[r²SCAN] magnesium cadmium tin oxide (MgCd2SnO4) in #156: atomic volume = 15.8 A^3/atom
[PBEsol] half-Heusler ErNiSb in #216, biaxial ε∥ = -1.5%, (001) plane: atomic volume = 20.0 A^3/atom; vs lab value: unstrained ErNiSb (F-43m): volume 20.55 Å³/atom (diffraction)
[MEAM (force field)] wurtzite AlN in P63mc, -1.6% biaxial strain in the (10-10) plane: atomic volume = 10.3 A^3/atom; vs lab value: unstrained AlN (P63mc): volume 10.43 Å³/atom (diffraction)
[PBE] Ni8As6BiSb in #42, under uniaxial strain of -1.5% in the [001] direction: atomic volume = 15.6 A^3/atom
[Tersoff (force field)] ordered Ge0.25Si0.75 in #8, under uniaxial strain of -2% in the [001] direction: atomic volume = 22.5 A^3/atom
[r²SCAN] thortveitite-type cadmium pyrovanadate, biaxial ε∥ = -1.2%, (001) plane: atomic volume = 14.1 A^3/atom; vs lab value: unstrained Cd2V2O7 (P-1): volume 12.79 Å³/atom (296 K, diffraction)
[PET-OMAD-S (machine-learned potential)] titanium tantalum niobium nitride (TiTa2NbN4) in #10, under an applied pressure of 3 GPa: atomic volume = 10.1 A^3/atom
[rev-vdW-DF2] WGeSiO6 in #3, under an applied pressure of 3 GPa: atomic volume = 15.2 A^3/atom
[MACE-MPA-0 (machine-learned potential)] GaAl2BAs4 in #25: atomic volume = 21.1 A^3/atom
[r²SCAN] ordered PdSe0.75S1.25 in #146, biaxial ε∥ = -0.8%, (0001) plane: atomic volume = 18.3 A^3/atom
[MACE-MPA-0 (machine-learned potential)] Al2O3 (aluminum(III) oxide) in #58: atomic volume = 13.9 A^3/atom; vs lab value: Al2O3 (R-3c): volume 8.50 Å³/atom (diffraction)
[MACE-MPA-0 (machine-learned potential)] ordered InP0.6As0.4 in #119, under uniaxial strain of -1% in the [100] direction: atomic volume = 27.7 A^3/atom
[PBEsol] magnesium zinc sulfide (Mg5ZnS6) in #12: atomic volume = 17.1 A^3/atom
[r²SCAN] gallium aluminum antimonide (Ga2AlSb3) in #12: atomic volume = 23.1 A^3/atom
[TPSS] ZrTiO4 in P-4m2, at 10 GPa: atomic volume = 10.1 A^3/atom
[PET-OMat-S (machine-learned potential)] SnO2 (tin(IV) oxide) in #152, under an applied pressure of 5 GPa: atomic volume = 14.5 A^3/atom; vs lab value: SnO2 (P42/mnm) at ambient pressure: volume 11.97 Å³/atom (diffraction)
[PET-OMAD-S (machine-learned potential)] RuSi (ruthenium monosilicide) in #129: atomic volume = 13.0 A^3/atom
[LDA] InGaPBi in Pmm2: atomic volume = 27.3 A^3/atom
[AM05] Al3As2Sb in I-4m2: atomic volume = 25.0 A^3/atom
[PBE] iridium cobalt nickel silicide (IrCoNi2Si4) in #6, biaxial ε∥ = -1.2%, (001) plane: atomic volume = 12.6 A^3/atom
[PBEsol] TaW in R-3m: atomic volume = 17.1 A^3/atom
[SevenNet-0 (machine-learned potential)] ordered MgS0.5Te0.5 in #156: atomic volume = 28.4 A^3/atom
[PBE+U] europium aluminum arsenide (Eu3Al2As4) in #15: atomic volume = 26.8 A^3/atom
[PBE] fluorite-type PtGa2: atomic volume = 18.3 A^3/atom; vs lab value: volume 17.21 Å³/atom (diffraction)